DFT results

Within HSE06, Mg2SeS in P-4m2 (uniaxial strain ε = -2% along [100]) is found to have a volume of 24 Å³ per atom.
YFe3B4O12 in R32 (at a pressure of 16 GPa) was studied in HSE06, where its volume equals 9 Å³ per atom.
Within r2SCAN, Mo2Ir3Co3 in Pm (+0.5% uniaxial strain along [100]) is found to have a volume of 13 Å³ per atom.
copper aluminate spinel (uniaxial strain ε = +0.5% along [111]) was studied in PBEsol, where its volume equals 9 Å³ per atom. Experiment gives unstrained CuAl2O4 (Fd-3m) a volume of 9.40 Å³/atom (diffraction).
Within r2SCAN, Ca3SnSe4 in P4/mmm is found to have a volume of 27 Å³ per atom.
MgHgTe2 in Amm2 was studied in MS2, where its volume equals 34 Å³ per atom.
Within r2SCAN, the Rh-In-Al compound Rh4InAl3 in P4/mmm (-3% biaxial strain parallel to (001)) is found to have a volume of 14 Å³ per atom.
Within rev-vdW-DF2, H4GeNBr3 in R3 (remark: doubtful: it relaxed to a cell whose proportions differ from the given one's by over 8%) is found to have a volume of 19 Å³ per atom.
Within AM05, La3B2C2As2 in C2/m is found to have a volume of 20 Å³ per atom.
Fe4IrNiSi2 in P-4m2 was studied in PBEsol, where its volume equals 11 Å³ per atom.
ScTiHf2Pd12 in I4/mmm was studied in PBEsol, where its volume equals 15 Å³ per atom.
the sodium silver thallium fluoride Na2AgTlF6 in R3 was studied in r2SCAN, where its volume equals 15 Å³ per atom.
Within PBEsol, indium(III) oxide in C2/m (at a pressure of 15 GPa) is found to have a volume of 11 Å³ per atom. In the lab, In2O3 (R-3c) at ambient pressure shows a volume of 12.61 Å³/atom (diffraction).
Within r2SCAN, HfTiGe2O8 in Imm2 (+1.5% biaxial strain parallel to (001)) is found to have a volume of 11 Å³ per atom.
Within PET-MAD-S 1.6 (machine-learned potential), the Ir-Cu compound IrCu5 in R32 is found to have a volume of 12 Å³ per atom.
Within PBEsol, K4Li2AlGaP4 in I222 (at a pressure of 8 GPa) is found to have a volume of 19 Å³ per atom.